We ran HSE06@PBE on B1 AgCl (initialized in the P21/m phase) and found that its calculated band gap is 2.35 eV. When it is measured, the band gap is 3.2 eV (rock-salt, 300 K, indirect).
When Ga3AlP2As2 (space group Cm, #8) (ε_[001] = +1.5%, uniaxial) is calculated with HSEsol, the calculated band gap is 1.69 eV.
We ran PBEsol on ZnAl2CGe (space group P3m1) (at 16 GPa) and found that its calculated band gap is 0.00 eV.
We ran HSE06@PBE on Hf5S3Se7 (space group Cm, #8) and found that its calculated band gap is 1.22 eV.
We ran GW (G0W0@PBE) on PbSnO3 (space group P4mm) and found that its calculated band gap is 2.49 eV. Experiment gives PbSnO3 (Fd-3m) a band gap of 2.8 eV (powder, UV-vis diffuse reflectance).
When Hf2SnSiO8 (space group I-4m2) (+3% biaxial strain in the (001) plane) is calculated with PBEsol, the calculated band gap is 3.37 eV.
When Ge4Se3Te (space group Pm, #6) ((001) in-plane biaxial strain of -2%) is calculated with LDA, the calculated band gap is 0.22 eV.
When monoclinic Na3YCl6 (space group P21/c) is calculated with PBE0@PBE, the calculated band gap is 7.64 eV.
We ran GW (G0W0@PBE) on CsKTe (space group F-43m, #216) and found that its calculated band gap is 3.37 eV.
When RuNiGeSi (space group P21/m) (+3% biaxial strain in the (010) plane) is calculated with PBE, the calculated band gap is 0.00 eV.
When Cd4SSe2Te (space group Cm, #8) is calculated with HSE03, the calculated band gap is 1.13 eV.
We ran GW (G0W0@PBE) on cubic Li2S and found that its calculated band gap is 5.09 eV.
We ran HSEsol on BaSrO2 (space group R-3m, #166) ((0001) in-plane biaxial strain of -4.5%) and found that its calculated band gap is 3.75 eV.
When GeSiO4 (space group Fmmm, #69) is calculated with HSE06@PBE, the calculated band gap is 6.07 eV.
When CuRuIrNi (space group F-43m) is calculated with PBEsol, the calculated band gap is 0.00 eV.
We ran PBE0 on WSSe (space group P-3m1, #164) and found that its calculated band gap is 1.93 eV. Experimentally, WSSe (P3m1) has an optical gap of 1.9 eV (film, 1 layer, 0 K, photoluminescence).